DFT results

## 2H-Si0.5Ge0.5 (11-20), H-capped slab of thickness 5.9 Å
SevenNet-0 (machine-learned potential) results
surface energy γ relative to the bulk crystal and gas-phase H2: 0.134 J/m2

## ordered Mg0.5Zn0.5O [Cmmm], Ga_Zn center, biaxial ε∥ = +1.6% on (001) ≡ {001}_tet, doping level 1/8
DFT-PBE results
unit cell dimension a: 7.994 angstrom
cell length b: 8.017 angstrom
c lattice constant: 3.269 angstrom
avg. dopant–NN distance (4 neighbors): 1.912 angstrom
change in cell volume per atom: 0.487 %

## B2 ScCu [Pm-3m], Ta_Sc center, on 1 of 16 sublattice sites
DFT-r2SCAN results
substitution energy E_sub: 1.34 eV

## Ge2N2O [Cmc21]
SevenNet-0 (machine-learned potential) results
K0: 71 GPa

## cubic BAs [F-43m]
PBE+D3 results
volume: 13.8 Å^3/atom
experimental value: volume = 13.63 Å³/atom (diffraction)

## MgHf2O5 [Cmcm]
DFT-PBE results
unit cell dimension a: 3.987 angstrom
cell length b: 10.38 angstrom
c lattice constant: 10.50 angstrom
mass density: 7.047 g/cm3
⟨dNN⟩: 2.031 angstrom
minimum interatomic distance: 1.988 angstrom

## boron nitride (BN), Ge_B center in a sheet, on 1 of 16 sublattice sites
DFT-PBEsol results
remark: doubtful
IP: 5.17 eV

## Ga2AlSb3 (11-20) [P3m1], 6.6 Å slab
DFT-r2SCAN results
γ_surf: 0.62 J/m2

## CuPt-ordered InGaAs2 [R3m], neutral As vacancy (next to 1 Ga and 3 In), 28-atom cell
DFT-PBEsol results
mean radial shift ⟨Δr⟩ of the defect's first neighbours (negative if inward): -0.254 angstrom
maximum host-atom displacement Δr_max: 0.518 angstrom

## ordered In0.6Al0.4P0.6As0.4 [Cm], Al_In^0 center (site 1 of 3), pure-element reservoirs, 30-atom supercell
PBEsol+D3(BJ) results
remark: doubtful: it includes the strain energy of another functional's geometry
formation energy: -0.53 eV

## CoTiO3 [R-3], (0001) surface, 4.6 Å film
WC results
vacuum work function: 5.43 eV

## Hg3Zn3S4Se2 [P3m1], P substituting for Se (next to 4 Hg), 1 in 6
DFT (LDA) results
remark: doubtful: it includes the strain energy of another functional's geometry
substitution energy E_sub: 1.00 eV